With DFT-HSE06, we obtain for GaAlNSb (space group Cc) a calculated widest DOS gap near the Fermi level E$_F$ of 1.107 eV and a calculated ε(lowest unoccupied) − ε(highest occupied) of 1.107 eV.
With DSH, we obtain for the point defect Nb$_{\mathrm{V}}$ in VRbN$_2$ (space group #227) (doped with 25% niobium) a calculated widest DOS gap near the Fermi level E$_F$ of 1.758 eV and a calculated ε(lowest unoccupied) − ε(highest occupied) of 1.758 eV.
Calculations on the neutral point defect As$_{\mathrm{In}}$ in Al$_3$InAs$_3$Sb (space group #156) (32-atom host supercell) with DFT-HSE06 yield a calculated widest DOS gap near the Fermi level E$_F$ of 0.660 eV and a calculated ε(lowest unoccupied) − ε(highest occupied) of 0.660 eV.
Calculations on Pb$_2$MgS$_2$Se (space group #139) with optB86b-vdW yield a calculated widest DOS gap near the Fermi level E$_F$ of 0.987 eV and a calculated ε(lowest unoccupied) − ε(highest occupied) of 0.987 eV.
Calculations on Pb3Zn2S5 (space group Cm) with WC yield a calculated widest DOS gap near the Fermi level E$_F$ of 0.947 eV and a calculated ε(lowest unoccupied) − ε(highest occupied) of 0.947 eV.
With DFT-HSE06, we obtain for the point defect Li$_{\mathrm{As}}$ in β-As$_2$Te$_3$ (site fraction 1/14) a calculated widest DOS gap near the Fermi level E$_F$ of 0.724 eV and a calculated ε(lowest unoccupied) − ε(highest occupied) of 0.000 eV. Experimentally, undoped As2Te3 (amorphous) has an optical gap of 0.87 eV.
Calculations on AlBr$_4$ (space group #2) with DFT-PBEsol yield a calculated widest DOS gap near the Fermi level E$_F$ of 2.034 eV and a calculated ε(lowest unoccupied) − ε(highest occupied) of 2.034 eV.
Calculations on Sb substituting for Cd in stannite Cu2CdGeSe4 (space group I-42m) (1 in 5) with DFT-PBEsol (remark: doubtful: the moment doesn't fit the electron count, so bands are partly filled on this k-mesh) yield a calculated widest DOS gap near the Fermi level E$_F$ of 0.260 eV and a calculated ε(lowest unoccupied) − ε(highest occupied) of 0.000 eV. Experimentally, undoped Cu2CdGeSe4 (α, stannite type, I-42m) has a band gap of 1.2 eV.
With DFT-HSE06, we obtain for the neutral point defect V$_{\mathrm{O}}$ (site 1 of 3) in Bi$_3$ScO$_6$ (space group #14) (40-atom host supercell) a calculated widest DOS gap near the Fermi level E$_F$ of 2.215 eV and a calculated ε(lowest unoccupied) − ε(highest occupied) of 2.215 eV.
Calculations on the point defect In$_{\mathrm{Zn}}$ in ZnFrAs (space group #187) (site fraction 1/12) with DFT-HSE06 yield a calculated widest DOS gap near the Fermi level E$_F$ of 0.599 eV and a calculated ε(lowest unoccupied) − ε(highest occupied) of 0.000 eV.
With DFT-HSE06, we obtain for the point defect Zr$_{\mathrm{Pb}}$ in PbSe$_2$ (space group #140) (site fraction 1/8) a calculated widest DOS gap near the Fermi level E$_F$ of 0.536 eV and a calculated ε(lowest unoccupied) − ε(highest occupied) of 0.000 eV.
With TASK, we obtain for Ge$_5$Si (space group #10) a calculated widest DOS gap near the Fermi level E$_F$ of 0.848 eV and a calculated ε(lowest unoccupied) − ε(highest occupied) of 0.848 eV.
Calculations on the neutral point defect V$_{\mathrm{Mg}}$ in Bi$_2$Mg$_2$Ba (space group #139) (45-atom host supercell) with PBEsol+D3(BJ) yield a calculated widest DOS gap near the Fermi level E$_F$ of 0.240 eV and a calculated ε(lowest unoccupied) − ε(highest occupied) of 0.000 eV.
With HISS, we obtain for Al$_3$Sc$_5$N$_8$ (space group #166) a calculated widest DOS gap near the Fermi level E$_F$ of 2.096 eV and a calculated ε(lowest unoccupied) − ε(highest occupied) of 2.096 eV.
With DFT-HSE06, we obtain for the point defect Ir$_{\mathrm{Ge}}$ in quartz-type GeO$_2$ (site fraction 1/9) a calculated widest DOS gap near the Fermi level E$_F$ of 2.537 eV, a calculated ε(lowest unoccupied) − ε(highest occupied) of 2.537 eV, a net spin magnetic moment per cell of 1 Bohr magnetons and a highest spin magnetic moment among all atomic sites of 0.482 Bohr magnetons. Experiment gives undoped GeO2 (hexagonal, quartz type, P3121) a band gap of 6.6 eV.
With PBEsol0, we obtain for CsB$_2$TaO$_6$ (space group #31) a calculated widest DOS gap near the Fermi level E$_F$ of 5.650 eV and a calculated ε(lowest unoccupied) − ε(highest occupied) of 5.650 eV.
Calculations on the point defect Si$_{\mathrm{Ge}}$ in chalcopyrite ZnGeAs$_2$ (space group #122) (site fraction 1/10) with DFT-HSE06 yield a calculated widest DOS gap near the Fermi level E$_F$ of 1.149 eV and a calculated ε(lowest unoccupied) − ε(highest occupied) of 1.149 eV. In experiments on undoped ZnGeAs2 (I-42d), the band gap is 1.15 eV.
With MS2, we obtain for the point defect Sc$_{\mathrm{Al}}$ (site 3 of 4) in Al$_5$Ga$_3$N$_8$ (space group #6) (site fraction 1/10) a calculated widest DOS gap near the Fermi level E$_F$ of 3.389 eV and a calculated ε(lowest unoccupied) − ε(highest occupied) of 3.389 eV.
With DFT-HSE06, we obtain for Mg$_3$N$_2$ (space group #206) a calculated widest DOS gap near the Fermi level E$_F$ of 2.777 eV and a calculated ε(lowest unoccupied) − ε(highest occupied) of 2.777 eV. In experiments on Mg3N2 (Ia-3), the band gap is 2.8 eV (anti-bixbyite).
Calculations on ReRb$_2$Cl$_6$ (space group #225) with DFT-HSE06 (remark: not the ground state) yield a calculated widest DOS gap near the Fermi level E$_F$ of 2.880 eV, a calculated ε(lowest unoccupied) − ε(highest occupied) of 2.880 eV and a highest spin magnetic moment among all atomic sites of 2.133 Bohr magnetons.
With DFT-r2SCAN, we obtain for the point defect Cl$_{\mathrm{Br}}$ in hexagonal LaBr$_3$ (site fraction 1/18) a calculated widest DOS gap near the Fermi level E$_F$ of 3.551 eV and a calculated ε(lowest unoccupied) − ε(highest occupied) of 3.551 eV. As measured, undoped LaBr3 (P63/m) has a band gap of 5.9 eV.
Calculations on PtSnHfSe$_6$ (space group #8) with HSE06+D3(BJ) yield a calculated widest DOS gap near the Fermi level E$_F$ of 1.409 eV and a calculated ε(lowest unoccupied) − ε(highest occupied) of 1.409 eV.
Calculations on the point defect O$_{\mathrm{F}}$ (site 2 of 2) in ZnSr$_2$Te$_2$F$_2$ (space group #115) (site fraction 1/8) with DFT-r2SCAN yield a calculated widest DOS gap near the Fermi level E$_F$ of 2.215 eV and a calculated ε(lowest unoccupied) − ε(highest occupied) of 0.000 eV.
Calculations on Cl substituting for O (site 3 of 4) in Na2Ca2C3O9 (space group Amm2) (5.56% Cl) with r2SCAN0 yield a calculated widest DOS gap near the Fermi level E$_F$ of 4.702 eV, a calculated ε(lowest unoccupied) − ε(highest occupied) of 4.702 eV, a net spin magnetic moment per cell of 1 Bohr magnetons and a highest spin magnetic moment among all atomic sites of 0.223 Bohr magnetons. Experimentally, undoped Na2Ca2C3O9 (Amm2) has an optical gap of 6.05 eV (powder, UV cutoff edge in diffuse reflectance).